Measurements on Ni (Fm-3m) find a C12 of 154.9 GPa (fcc, 298 K), a C44 of 125 GPa (fcc), an ordered moment of 0.6 μB (fcc, for Ni, 0 K, neutron diffraction), a Poisson's ratio of 0.31 (fcc, 298 K), a longitudinal speed of sound of 5.608 km/s (293 K, unmagnetized, soft) and a transverse speed of sound of 3078 m/s (293 K, unmagnetized, hard). When gamma-nickel is calculated with r2SCAN, the elastic constant C12 is 172.0 GPa, the elastic constant C44 is 146.9 GPa, the maximum spin magnetic moment on a single atom is 0.776 μ_B, the polycrystalline Poisson's ratio ν (Hill average) is 0.286, the longitudinal wave velocity of the polycrystalline aggregate is 6.264 km/s and the isotropic aggregate V_S is 3.428 km/s.

As measured, Fe (Im-3m) has a C12 of 141 GPa (α, bcc, single crystal, 298 K), a C44 of 118 GPa (bcc, single crystal, 298 K), an ordered moment of 2.175 μB (α, for Fe, 300 K, spin moment), a Poisson's ratio of 0.292 (298 K), a longitudinal speed of sound of 5900 m/s (typical value) and a transverse speed of sound of 3240 m/s (293 K). We ran AM05 on bcc elemental iron (Im-3m) and found that its elastic constant C12 is 161.7 GPa, its elastic constant C44 is 119.9 GPa, its maximum spin magnetic moment on a single atom is 2.140 μ_B, its polycrystalline Poisson's ratio ν (Hill average) is 0.300, its longitudinal wave velocity of the polycrystalline aggregate is 6.256 km/s and its isotropic aggregate V_S is 3.345 km/s.

Experiment gives Co (Fm-3m) a C12 of 160 GPa (298 K), a C44 of 92 GPa (298 K) and a Poisson's ratio of 0.337 (β (fcc), 298 K). Experiment gives Co (P63/mmc) a transverse speed of sound of 3000 m/s. Experiment gives Co (cubic close-packed (fcc), nanocrystalline, Fm-3m) an ordered moment of 1.8 μB (film, 21.6 nm, for Co, 300 K, SQUID magnetometry). Experiment gives Co (hcp, P63/mmc) a longitudinal speed of sound of 5730 m/s (293 K). When Co (Fm-3m) is calculated with PBE, the elastic constant C12 is 174.1 GPa, the elastic constant C44 is 146.1 GPa, the maximum spin magnetic moment on a single atom is 1.734 μ_B, the polycrystalline Poisson's ratio ν (Hill average) is 0.293, the longitudinal wave velocity of the polycrystalline aggregate is 6.277 km/s and the isotropic aggregate V_S is 3.396 km/s.